Computed values

According to MACE-MPA-0 (machine-learned potential), Ag2 Hg1 (space group P6/mmm, hexagonal) has a lowest optical phonon at the zone centre (negative if imaginary) of -45.60 cm⁻¹. At the r2SCAN+rVV10 level, Bi2 Pt2 Sr1 Zr1 (space group R3m, rhombohedral) (+2.25% isotropic strain within the (0001) plane) shows a calculated band gap of 0.00 eV. According to DFT (PBE), Mg4 N4 Zr1 (space group P-43m, cubic) has a lattice constant a of 4.941 Å, a density of 3.365 g/cm³ and a mean distance to the nearest neighbour of 2.119 Å. At the DFT-LDA level, MnS (space group Fm-3m) (at 2 GPa) shows a magnetic moment of 1.95 μB per atom. At the r2SCAN meta-GGA level, O8 Ti1 V2 Zr1 (space group C222, orthorhombic) (uniaxial [100] strain of -1%) shows a density of states within about 0.4 eV of the Fermi level of 0.401 states/eV per atom, a spin polarisation near the Fermi level of 99.49 % and a largest spin moment on one atom of 1.045 μB. According to WC, N1 Ti1 V1 Zr1 (space group P-6m2, hexagonal) has a density of states within about 0.2 eV of the Fermi level of 1.142 states/eV per atom. At the DFT (PBE) level, Bi1 K1 Nb2 O6 (space group Amm2, orthorhombic) shows a density of states within about 0.2 eV of the Fermi level of 0.385 states/eV per atom. Experiment gives Ga1 In1 O3 (β-Ga2O3 type, C2/m) a band gap of 3.3 eV (approximate). According to GW (G₀W₀@PBE), Ga1 In1 O3 (space group R32, rhombohedral) has a calculated band gap of 3.09 eV. According to PET-OMat-S (machine-learned potential), TaAs (space group I41md) (+1.6% biaxial strain in the (001) plane) has an energy relative to the unstrained cell of 8.959 meV/atom and a mean in-plane stress, positive in tension of 4.966 GPa. According to DFT (PBEsol), Cu1 La1 S1 Te1 (space group P2_1/c, monoclinic) (biaxially strained by +1.5% in the (010) plane, cell otherwise fixed) has a hole mass (harmonic mean over directions) of 0.312 m_e, an energy relative to the unstrained cell of 4.379 meV/atom and a mean in-plane stress, positive in tension of 2.112 GPa. As measured, AlAs (F-43m) has a band gap of 2.1 eV (zinc blende, photoresponse of surface barrier contact). According to HSE06 hybrid DFT, zinc-blende AlAs (space group F-43m) has a calculated band gap of 2.12 eV. At the MS2 level, Co6 Ta1 V1 (space group P-6m2, hexagonal) (at 4 gigapascals) shows a density of states within about 0.2 eV of the Fermi level of 0.689 states/eV per atom. According to DFT (PBE), La2 Mn2 O3 Se2 (space group I4/mmm, tetragonal) (opposite spins on successive (101) layers) has a volume of 18.0 Å³ per atom. At the SevenNet-0 (machine-learned potential) level, C3 Si2 Zr1 (space group P3m1, trigonal) (remark: without LO-TO splitting) shows a highest zone-center phonon of 848 cm⁻¹. At the DFT-LDA level, stannite-type Cu2HgGeS4 (+2.25% isotropic strain within the (001) plane) shows a lowest optical phonon at the zone centre (negative if imaginary) of 43.51 cm⁻¹. At the DFT (PBE) level, Ge1 Se4 Ti1 (space group Cmmm, orthorhombic) shows a density of 5.080 g/cm³, a mean distance to the nearest neighbour of 2.542 Å, a lattice constant a of 8.553 Å, a lattice constant b of 8.786 Å, a lattice constant c of 3.797 Å and a mean distance from the Se site to its 3 nearest neighbours of 2.576 Å.